Q: What does DFT (PBEsol) give for AuCu4In3 in P-6m2 (at 5 GPa) (remark: doubtful)?
A: The DOS within ~0.2 eV of EF is 0.372 states/eV per atom.

Task: estimate the GW (G0W0 from PBE) result for KNbSe3 in R3m.
Answer: calculated band gap Eg 0.98 eV

Q: What does rigid-ion Morse (force field) give for orthorhombic ZnMgO2 in Pmn21 (+3% [001] uniaxial strain)?
A: The cell volume per atom is 12.0 Å^3/atom.

Task: estimate the DFT (PBEsol) result for an atomically thin sheet of SiS2 (lattice fixed to that of GeS2).
Answer: average nearest-neighbor distance ⟨dNN⟩ 2.180 Å, thickness t measured between outermost atomic centres 2.650 Å and mean Si-site bond distance (CN = 4) 2.180 Å

Task: estimate the DFT (PBEsol) result for monoclinic Al2RhRu in P2/m (P2/m atomic arrangement).
Answer: cell volume per atom 13.1 Å^3/atom

Task: estimate the r2SCAN meta-GGA result for YInF6 in P4/mmm (-1.5% biaxial strain in the (110) plane).
Answer: out-of-plane strain ε⊥ for the (110) orientation 1.403 %

Task: estimate the r2SCAN meta-GGA result for InSb-I (pressure: 8 GPa) (remark: without LO-TO splitting).
Answer: highest-frequency Γ mode without LO–TO splitting 208 cm⁻¹
In experiments on InSb (zinc blende, F-43m) at ambient pressure, the highest zone-centre phonon is 180 cm⁻¹ (Raman spectroscopy).

Q: What does PBE+U give for orthorhombic Co11TiEu in Imm2?
A: The formation enthalpy is -0.02 eV per atom.